First-principles data

PtRu (No. 123) by MACE-MPA-0 (machine-learned potential) => lowest ω_opt(Γ) (< 0 if imaginary) 143.0 cm⁻¹
AuGeZr4 (No. 97) by hybrid DFT (HSE06) => stiffness matrix element C33 155.3 GPa, stiffness matrix element C44 59.87 GPa, ν_VRH 0.390, speed of sound (longitudinal, polycrystalline) 4.397 km s⁻¹, aggregate shear-wave velocity VS 1.868 km s⁻¹, ΘD (elastic) 229.4 K
AsF4Tl (No. 5) by DFT-PBEsol => static dielectric constant ε0 13.5
Ag3Ni2Pd5 (No. 6) by DFT-PBEsol => average volume per atom 14.4 Å3/atom
wolframite-type NiMoO4 (P2/c), -3% biaxial strain in the (001) plane, other dimensions held by hybrid DFT (HSE06) (remark: not the ground state) => largest single-site spin moment (m_max) 1.716 μ_B, strain energy per atom 23.52 meV atom⁻¹, average in-plane stress (tensile positive) -12.82 GPa [observed: unstrained NiMoO4 (C2/m): ordered moment 1.62 μB (for Ni, 1.5 K, neutron powder diffraction)]
Ir (No. 139) by MS-B86bl => DOS near EF (about ±0.2 eV) 1.126 states/eV per atom, Fermi-surface average of vF 6.747 10⁵ m/s
Cu2LaNbTa (No. 119) by DFT (r2SCAN) => formation energy per atom 0.21 eV per atom
LiTl (No. 221) by DFT (LDA) => average volume per atom 18.9 Å3/atom [observed: volume 20.07 Å³/atom (diffraction)]